Calculated properties

| Compound | Space group | Functional | Net magnetic moment [μB/atom] | observed |
|---|---|---|---|---|
| orthorhombic perovskite LaMnO3 | - | r²SCAN+U | 0.80 | - |
| K3 Np1 Pb2 S6 | C2/m | r²SCAN+rVV10 | 0.00 | - |
| Y4CSe | C2/c | r2SCAN meta-GGA | 0.00 | - |
| kukharenkoite-(Ce) (Ba2Ce(CO3)3F) | - | r²SCAN+U | 0.06 | - |
| Ag1 Am1 Br6 Rb2 | C2/m | r²SCAN+rVV10 | 0.60 | - |
| 6H-perovskite Ba3CoSb2O9 | - | r²SCAN+U | 0.00 | saturation moment per atom 0.1293 μB (single crystal, in a saturating field, along c, 1.3 K, pulsed-field magnetization above the 32.8 T saturation field) |
| Al2 Ba1 Cu1 | R-3m | r2SCAN meta-GGA | 0.19 | - |
| V12FeSi3 | Pmmm | r2SCAN meta-GGA | 0.03 | - |
| Co1 Cu1 Sc1 Zr1 | F-43m | r2SCAN meta-GGA | 0.11 | - |
| Eu1 H6 Mg1 Ru1 | F-43m | r2SCAN meta-GGA | 0.78 | - |
| Cu1 Mn1 Te4 | P2_1/c | r²SCAN+rVV10 | 0.69 | - |
| Br2 Cu3 F6 Ge1 | C2/m | r²SCAN+U | 0.08 | - |
| MnFe4Al3 | P4/mmm | r2SCAN meta-GGA | 0.48 | - |
| FeRhSb6 | C2/m | r2SCAN meta-GGA | 0.00 | - |
| Ag3 F6 Na1 | Amm2 | r2SCAN meta-GGA | 0.00 | - |
| Ba4 Cr2 Nb1 S9 | P321 | r2SCAN meta-GGA | 0.10 | - |